formula & space group & method & remark & result & experimental value \\
\hline
C15 TaCo2 & - & RPBE & - & volume per atom 12.9 Å3/atom & volume 12.59 Å³/atom (diffraction) \\
Cs2Ba3(P2O7)2 & P212121 & LAK & - & volume per atom 17.9 Å3/atom & volume 17.60 Å³/atom (296 K, diffraction) \\
pyrophanite (manganese titanate) & - & revPBE+D3 & D3 may have made this false & unit-cell edge length a 5.146 Å; c-axis lattice parameter 14.278 Å & a = 5.126 Å (ilmenite) \\
double perovskite cesium sodium iron chloride & - & r²SCANh & in its own antiferromagnetic order & net magnetic moment μ 0.00 μB per atom & - \\